Simulation summary

Crystal & Space group & System & Functional & Remark & Result & experimental value \\
\hline
In2GaBNP3 & P1, triclinic & - & r2SCAN meta-GGA & - & electron band mass 0.16 m0 & - \\
In3AlPSb3 & R3m, rhombohedral & - & PET-OMAD-S (machine-learned potential) & - & bulk modulus B 47 GPa & - \\
TiNb5Ge3 & R3, rhombohedral & - & DFT-LDA & - & mean density of states in a window of roughly ±0.4 eV centred on E_F 0.606 states/eV per atom & - \\
Ti5VRh6 & Immm & (001) surface, 6.0 Å film & HSE06 hybrid DFT & - & calculated E_g 0.00 eV & - \\
Hf2Si & I4/mcm & Ag substituting for Hf, 1 in 16 & rev-vdW-DF2 & - & mean density of states in a window of roughly ±0.4 eV centred on E_F 0.587 states/eV per atom & - \\
Li2CdSb(110) surface & Fm-3m, cubic & 7.1 Å film & DFT-LDA & - & workfunction 3.91 eV & - \\
PtB & - & film, in (100) orientation,, about 8 Å thick, with Pd for the outermost Pt & HSE12 & - & workfunction 4.54 eV & - \\
PbSb2O6-type MnSb2O6(11-20) surface & - & 7.8 Å film & HSE06 hybrid DFT & - & calculated E_g 1.50 eV & MnSb2O6 (P321): band gap = 1.78 eV (nanostructure, photoacoustic spectroscopy) \\
β-CuI & P-3m1, trigonal & Te substituting for I, 1 in 18 & B3LYP & - & total spin moment per cell 1 Bohr magnetons; largest local magnetic moment (spin contribution) 0.276 Bohr magnetons & - \\
CoNi7Ge4 & Pm, monoclinic & Cu substituting for Ni (site 2 of 7), 1 in 14 & r2SCAN meta-GGA & - & a-axis lattice constant 5.110 Å; lattice parameter b 3.776 Å; unit-cell parameter c 7.201 Å; average nearest-neighbor distance at the 13-coordinate dopant site 2.600 Å; relative variation of the volume per atom 0.656 % & - \\
CoPt2 & P-62m, hexagonal & Cu substituting for Pt (12-fold site), 1 in 18 & HSE06 hybrid DFT & doubtful: the reference from which the result counts may be unsound & substitution energy -1.86 eV & - \\
FePt2(10-10) surface & P63/mmc, hexagonal & 14.9 Å film & r2SCAN meta-GGA & - & workfunction 4.53 eV & - \\
ZnHgSe2 & Cm, monoclinic & - & DFT (PBEsol) & - & enthalpy of formation -0.42 eV per atom & - \\
NiAl2O4 & I41/amd, tetragonal & Bi substituting for Ni, 1 in 4 & DFT (PBEsol) & - & a-axis lattice constant 5.886 Å; unit-cell parameter c 8.023 Å; average nearest-neighbor distance at the 4-coordinate dopant site 2.146 Å; relative variation of the volume per atom 5.822 % & - \\
MgAl2GeO6(010) surface & C2/c, monoclinic & 10.2 Å film & HISS & - & calculated lowest direct band-gap energy E_dir 4.724 eV & - \\
CdInGaSe2Te2 & C2, monoclinic & neutral antisite Ga on the In sublattice, 35-atom cell, from the pure elements & r2SCAN meta-GGA & - & ΔE_f 0.12 eV & - \\